Calculated properties

formula & space group & theory & result & observed \\
\hline
Bi7O5F11 & C2, #5 & revTPSS & a 13.517 angstrom; unit-cell edge length b 5.574 angstrom; c lattice constant 9.193 angstrom; β 95.57 ° & a = 13.524, b = 5.529, c = 9.189 Å (293 K, powder X-ray diffraction, on the paper's own axes) \\
chalcopyrite LiGaTe2 & - & B3LYP & a 6.440 angstrom; c lattice constant 12.118 angstrom & a = 6.338, c = 11.701 Å (chalcopyrite, 300 K, powder XRD) \\